Simulation summary

When orthorhombic KNbO3 (potassium niobium oxide) (#38) (initial structure: Pm) is calculated with HSE06@PBE, the computed E_gap is 3.8 eV.
When NaCl-type gallium(III) nitride is calculated with rev-vdW-DF2 (remark: doubtful: the gap is so narrow that the bands may be crossed or inverted), the computed E_gap is 0.1 eV. As measured, GaN (hexagonal) has a band gap of 3.4 eV (298 K, direct, approximate).
We ran PBE on LiFeF4 (I41/amd) (remark: not the ground state) and found that its volume is 12 Å³ per atom.
We ran r2SCAN on monoclinic Ti3VSi2Ge2 (#6) and found that its minimum first-shell coordination distance d_min of Ge is 2.526 angstrom and its longest Ge bond length in the first coordination shell is 2.944 angstrom.
We ran PBE on monoclinic ordered Si0.5Ge0.5 (#6) (-3% strain along [001], no Poisson relaxation) (remark: doubtful: the gap is so narrow that the bands may be crossed or inverted) and found that its computed Eg^dir is 0.278 eV.
We ran PBEsol on B2 FeCo and found that its Drude plasma frequency for light polarized in the basal plane is 6.379 eV, its Drude plasma frequency for light polarized along c is 6.385 eV, its ρλ figure of merit for basal-plane transport is 7.143 10⁻¹⁶ Ω m² and its product of resistivity and electron mean free path along the c direction is 7.155 10⁻¹⁶ Ω m².
When cubic GaInPtLi (#216) (lattice parameters set to LiPtAgGa values) is calculated with PBE (remark: without LO-TO splitting), the highest phonon wavenumber at q = 0 (without LO–TO splitting) is 330 cm⁻¹.
When Ta3NbC4 (C2/m) (+2% biaxial strain in the (001) plane) is calculated with WC, the density of states N(E) averaged over approximately EF ± 0.2 eV is 0.352 states/eV per atom.
When rhombohedral CuAl (#166) (+2.4% strain along [0001], no Poisson relaxation) is calculated with PBE, the density of states N(E) averaged over approximately EF ± 0.2 eV is 0.307 states/eV per atom and the mean carrier speed at the Fermi energy is 9.410 10⁵ m/s.
We ran PBEsol on rhombohedral HgCsAs3O6 (#146) ((0001) in-plane biaxial strain of +1%) and found that its hole effective mass mh* harmonically averaged over directions is 0.929 mₑ, its strain-induced change in total energy is 0.337 meV per atom and its average in-plane stress (σxx + σyy)/2 (tensile > 0) is 0.482 GPa.
When tetragonal Cu2TiSc (#123) (-3.6% (001) biaxial strain, out-of-plane dimension fixed) is calculated with PBEsol, the magnetic moment per atom is 0.1 μB/atom.
We ran PBEsol on hexagonal HfN (hafnium mononitride) (#194) ((0001) in-plane biaxial strain of +0.5%) and found that its length of lattice vector a is 3.146 angstrom, its cell parameter along the c axis is 5.388 angstrom, its density ρ is 13.84 g cm⁻³, its mean nearest-neighbour (NN) spacing is 2.261 angstrom, its minimum first-shell coordination distance d_min of Hf is 2.261 angstrom and its longest Hf bond length in the first coordination shell is 2.261 angstrom. In the lab, unstrained HfN (cubic, Fm-3m) shows a density of 13.8 g/cm³ (298 K).
When B2 LaMg is calculated with PBEsol, the density ρ is 4.548 g cm⁻³, the mean nearest-neighbour (NN) spacing is 3.383 angstrom, the length of lattice vector a is 3.906 angstrom and the mean bond length between the La site and its 8 nearest neighbours is 3.383 angstrom. Measurements on LaMg (Pm-3m) find a = 3.973 Å (CsCl type).
When monoclinic ordered Sn0.125Si0.875 (#6) is calculated with GFN1-xTB (tight binding), the bulk modulus K is 81 GPa.
When orthorhombic CoPtFeMn (#47) ((100) in-plane biaxial strain of -0.5%) is calculated with PBEsol, the magnetic moment per atom is 0.0 μB/atom.
We ran PBEsol on GeSi3 (Imm2) (remark: without LO-TO splitting) and found that its highest phonon wavenumber at q = 0 (without LO–TO splitting) is 490 cm⁻¹. In experiments on Si0.75Ge0.25 (diamond-type random alloy, Fd-3m), the highest zone-centre phonon is 502 cm⁻¹ (film, 300 K, Raman scattering).
When Hg2SSe (P3m1) is calculated with PET-OMat-S (machine-learned potential), the lowest q = 0 optical phonon frequency ν_opt (minus sign if imaginary) is 23.82 cm⁻¹.
When a sheet of TaNbS2Se2 (-1% uniaxial strain along a shortest lattice vector) is calculated with PET-OMat-S (machine-learned potential), the strain-induced change in total energy is 0.716 meV per atom and the uniaxial stress (tension positive) is -0.711 N/m.
We ran PBE on cubic Sb (antimony) (#225) and found that its density ρ is 7.391 g cm⁻³, its mean nearest-neighbour (NN) spacing is 3.382 angstrom, its length of lattice vector a is 4.783 angstrom and its mean bond length between the Sb site and its 12 nearest neighbours is 3.382 angstrom. Measurements on Sb (Fm-3m) find a = 4.61 Å (diffraction). Measurements on Sb (antimony, A7 (arsenic type), R-3m) find a density of 6.7 g/cm³.
When tetragonal Zr2Ag (#139) is calculated with PBE, the volume is 21 Å³ per atom. When it is measured, the volume is 21.08 Å³/atom (diffraction).
When tetragonal RuZrPb2O6 (#123) is calculated with SevenNet-0 (machine-learned potential), the volume is 14 Å³ per atom.
We ran r2SCAN on tetragonal AuNa2KO2 (#107) and found that its volume is 18 Å³ per atom. Experiment gives AuNa2KO2 (Pnnm) a volume of 18.71 Å³/atom (diffraction).
We ran PBE on α-NaS (P-62m) and found that its volume is 23 Å³ per atom. Measurements on NaS (R-3m) find a volume of 26.23 Å³/atom (diffraction).
We ran PET-OMat-S+D3(BJ) (machine-learned potential) on orthorhombic Ga2InSb3 (#21) and found that its E_form is -0.1 eV per atom.
We ran PBEsol on Hf4Zr3C3N4 (I4mm) and found that its density of states N(E) averaged over approximately EF ± 0.4 eV is 0.239 states/eV per atom.
When brownmillerite barium indate (uniaxial strain ε = -1% along [100]) is calculated with PBEsol, the effective mass of electrons is 0.26 mₑ.
When trigonal NiBaLiF6 (#163) is calculated with PBE+U, the length of lattice vector a is 5.301 angstrom and the cell parameter along the c axis is 11.08 angstrom.
When orthorhombic AuLiO (#70) is calculated with PBEsol, the effective mass of electrons is 1.26 mₑ.
We ran LDA on tetragonal CuPbS2 (#123) (remark: without LO-TO splitting) and found that its highest phonon wavenumber at q = 0 (without LO–TO splitting) is 321 cm⁻¹.
When tetragonal ordered In0.5Ga0.5Te (#123) is calculated with PET-OMAD-S (machine-learned potential), the stiffness matrix element C44 is 16.88 GPa, the polycrystalline Poisson's ratio ν (Hill average) is 0.331, the aggregate compressional wave velocity VP is 3.318 km/s, the aggregate shear-wave velocity VS is 1.666 km/s and the Debye characteristic temperature from elastic data is 185.8 K.
We ran r2SCAN on tetragonal CuCdCeO4 (#107) and found that its E_form is -2.0 eV per atom.
When 4H-SiC (P63mc) (started as P63mc (form 2)) is calculated with LDA, the volume is 10 Å³ per atom. Experimentally, SiC (R3m) has a volume of 10.36 Å³/atom (diffraction).